{"compound": "triclinic AsHg₂I₂", "space_group": "P1̄, triclinic", "method": "HSE06+D3(BJ)", "remark": "doubtful", "average electron effective mass [mₑ]": 0.36}
{"compound": "In4AlAs5", "space_group": "I-4m2", "method": "hybrid DFT (HSE06)", "cell volume per atom [Å³ per atom]": 27.3}
{"compound": "tetragonal Au₃NbW₂", "space_group": "P4/mmm, tetragonal", "method": "DFT (PBEsol)", "isotropic Poisson ratio (VRH)": 0.342, "polycrystalline longitudinal sound velocity [km/s]": 4.461, "transverse wave speed cT in a polycrystalline solid [km/s]": 2.186, "Debye characteristic temperature from elastic data [K]": 288.3}
{"compound": "rhombohedral Sb₂SnTe₄", "space_group": "R3̄m, rhombohedral", "system": "+2.4% (0001) biaxial strain, out-of-plane dimension fixed", "method": "r²SCAN+rVV10", "remark": "without LO-TO splitting", "highest optical phonon frequency at Γ [cm^-1]": 159, "measured": "unstrained Sb2SnTe4 (rhombohedral septuple-layer, R-3m): highest zone-centre phonon = 162.4 cm⁻¹ (single crystal, 300 K, Raman)"}
{"compound": "orthorhombic GeSc₃Te₂", "space_group": "Immm, orthorhombic", "method": "DFT (r2SCAN)", "cell volume per atom [Å³ per atom]": 24.1}
{"compound": "triclinic S₂Se₂SnTi", "space_group": "P1, triclinic", "method": "rVV10", "remark": "doubtful: it relaxed to a cell whose proportions differ from the given one's by over 8%", "DOS within ~0.4 eV of EF [states/eV per atom]": 0.345, "maximum phonon frequency at Γ (simulation cell) [cm^-1]": 317.4}
{"compound": "AlPSSe3", "space_group": "P1", "method": "PBEsol+D3", "calculated direct band gap [eV]": 1.512}
{"compound": "tetragonal CoFeSb", "space_group": "P4/nmm, tetragonal", "method": "HISS", "calculated Eg [eV]": 0.00}
{"compound": "monoclinic ordered Mg₀.₅Zn₀.₅S₀.₇₅Se₀.₂₅", "space_group": "Pm, monoclinic", "system": "uniaxially strained by +1.6% along [010], zero transverse strain", "method": "r²SCAN0", "calculated Eg [eV]": 4.39}
{"compound": "Sc2AgSn", "space_group": "Fm-3m", "method": "DFT (r2SCAN)", "DOS within ~0.2 eV of EF [states/eV per atom]": 1.012, "average Fermi velocity [10⁵ m/s]": 2.049, "G_VRH [GPa]": 29.27, "isotropic Young's modulus in the Voigt–Reuss–Hill (VRH) scheme [GPa]": 78.64, "elastic constant C11 [GPa]": 98.48, "elastic constant C12 [GPa]": 76.33}
{"compound": "MgCdVO4", "space_group": "Cm", "method": "PBEsol+DMFT", "largest local d moment surviving at long times in the paramagnet [Bohr magnetons]": 1.016, "largest instantaneous d-shell magnetic moment [Bohr magnetons]": 1.551}
{"compound": "Sr2CdP2", "space_group": "P3m1", "method": "PET-OMat-S (machine-learned potential)", "incompressibility [GPa]": 34}
{"compound": "tetragonal AgAsCu₂Te₄", "space_group": "I4̄2m, tetragonal", "method": "HISS", "cell volume per atom [Å³ per atom]": 27.9}
{"compound": "SrCaO2", "space_group": "I41/amd", "system": "-3% uniaxial strain along [110]", "method": "HSEsol", "calculated Eg [eV]": 4.88}
{"compound": "orthorhombic GaO₄V", "space_group": "Cmcm, orthorhombic", "system": "lattice fixed to that of AlVO₄", "method": "DD-r²SCANH", "calculated Eg [eV]": 5.76}
{"compound": "orthorhombic ordered In₀.₂₅Al₀.₇₅P₀.₇₅As₀.₂₅", "space_group": "Pmm2, orthorhombic", "method": "PET-OMAD-S (machine-learned potential)", "E_f [eV atom⁻¹]": -0.43}